Simulation summary

PBE+U gives Li$_2$AgVF$_6$ in P2$_1$/c an E$_{form}$ of -2.81 eV/atom.
DFT (PBEsol) predicts that HfZrTiN$_3$ in P3m1 (+1.6% biaxial strain in the (0001) plane, other dimensions held) has a DOS near E$_F$ (about ±0.4 eV) of 0.354 states/eV per atom, an energy relative to the unstrained structure of 10.95 meV per atom and a mean in-plane stress (negative in compression) of 9.528 GPa.
Stillinger-Weber (force field) predicts that an ultrathin sheet of ordered W$_{0.5}$Mo$_{0.5}$Te$_2$ (+2% biaxial strain in its plane) (remark: without LO-TO splitting) has a highest optical phonon frequency at Γ of 316 cm^-1.
r2SCAN+D3(BJ) gives elemental magnesium in Im$\bar{3}$m a V/N of 21.9 Å3/atom. As measured, Mg (P63/mmc) has a volume of 23.79 Å³/atom (diffraction).